MgBeGe2P4 in I-4, -3.6% biaxial strain in the (001) plane by r²SCAN => strain component in the direction normal to (001) 3.148 %
kesterite copper zinc tin sulphide, +3% axial strain along [001] at fixed cross-section by PBEsol (remark: without LO-TO splitting) => highest-frequency Γ mode without LO–TO splitting 325 cm⁻¹ [observed: unstrained Cu2ZnSnS4 (I-4): highest zone-centre phonon = 352 cm⁻¹ (single crystal, polarised Raman scattering)]
Ba4CuZn in P4/mmm by rVV10 => atomic volume 40.9 Å3/atom
CaHfIr2Al in I-4m2 by r²SCAN => formation energy per atom -0.84 eV/atom
rhombohedral Sr-Pt-Zn compound Sr2PtZn3 in R-3m by r²SCAN+SOC => atomic volume 21.0 Å3/atom
orthorhombic BaSrGaGe (barium strontium gallium germanide) in Amm2 by HSE12s => atomic volume 32.8 Å3/atom
monoclinic W-Nb compound W5Nb3 in Pm by r²SCAN => volumetric mass density 14.71 g/cm3, mean NN distance 2.624 angstrom, unit-cell parameter a 5.121 angstrom, b-axis lattice constant 5.142 angstrom, lattice constant c 5.136 angstrom, conventional unit-cell parameter β 90.03 °
SnSiS2Se2 in C2 by PBEsol => B0 18 GPa
Zr2CoSi2 in C2/m, -0.8% uniaxial strain along [010] by PET-MAD-S 1.6 (machine-learned potential) => atomic volume 15.9 Å3/atom
hexagonal BN (boron nitride) in P-6m2 by rev-vdW-DF2 => atomic volume 8.8 Å3/atom [observed: BN (F-43m): volume = 5.91 Å³/atom (diffraction)]
rock-salt ScSe in Fm-3m, +2% biaxial strain in the (001) plane by r²SCAN => lowest zone-centre optic mode frequency (negative when imaginary) 206.7 cm⁻¹
tetragonal Rh-Ir compound Rh5Ir in P4/mmm by r²SCAN => electron-phonon resistivity at 300 K 5.8 μΩ-cm
cubic Au3Ge (gold germanide) in Pm-3m by WC => formation energy per atom 0.08 eV/atom
tetragonal ordered Hf0.5Zr0.5VGe in P4mm by AM05 => electronic density of states near the Fermi level (within about 0.4 eV) 0.491 states/eV per atom
rhombohedral SrTiO3 (strontium titanium trioxide) in R-3 by r²SCAN => ε(0) 16.6 [observed: SrTiO3 (cubic, Pm-3m): static permittivity = 310]
cubic Pb2AlNbO6 (lead aluminum niobium oxide) in Fm-3m by MS-B86bl => mh* (harmonic average over directions) 0.440 m₀
rhombohedral Ba4N2HI in R-3m, under uniaxial strain of +0.75% in the [0001] direction by PBEsol (remark: doubtful) => ε∞ (isotropic average) 6.601, directionally averaged long-wavelength refractive index 2.569
hexagonal HfSe (hafnium selenide) in P6_3/mmc by HSE06 => atomic volume 19.1 Å3/atom
monoclinic YAgSn2S4 (yttrium silver tin sulfide) in P2/m, under uniaxial strain of -2% in the [001] direction by PBEsol => ΔE vs. the undeformed cell 1.892 meV/atom, uniaxial stress (tension positive) -1.337 GPa
orthorhombic K2Mg3GeP4 in C222 by r²SCAN => volumetric mass density 2.338 g/cm3, mean NN distance 2.667 angstrom, unit-cell parameter a 5.944 angstrom, b-axis lattice constant 13.95 angstrom, lattice constant c 5.958 angstrom, avg. distance from K to its 20 NNs 3.924 angstrom
HfVAl2 in P4/mmm by GAM => ρλ figure of merit for basal-plane transport 10.96 10⁻¹⁶ Ω m², ρλ figure of merit for c-axis transport 10.89 10⁻¹⁶ Ω m²
tetragonal ordered Nb2.5Ta0.5Sn in P-4m2 by LDA (remark: doubtful: it includes the strain energy of another functional's geometry) => formation energy per atom -0.18 eV/atom
hexagonal Mg3CuGa3Ge2 (magnesium copper gallium germanide) in P-62m by r²SCAN => e-ph resistivity at room temperature (I ∥ ab) 19.47 μΩ-cm, phonon-limited resistivity along the c axis at room temperature 15.40 μΩ-cm, electron-phonon interaction constant lambda 0.450, mean free path le of conduction electrons at room temperature 9.700 nm
trigonal Mg-Au-In compound MgAu3In2 in P-3m1, in the unit cell of MgRh3In2 by r²SCAN+SOC => electronic density of states near the Fermi level (within about 0.2 eV) 0.267 states/eV per atom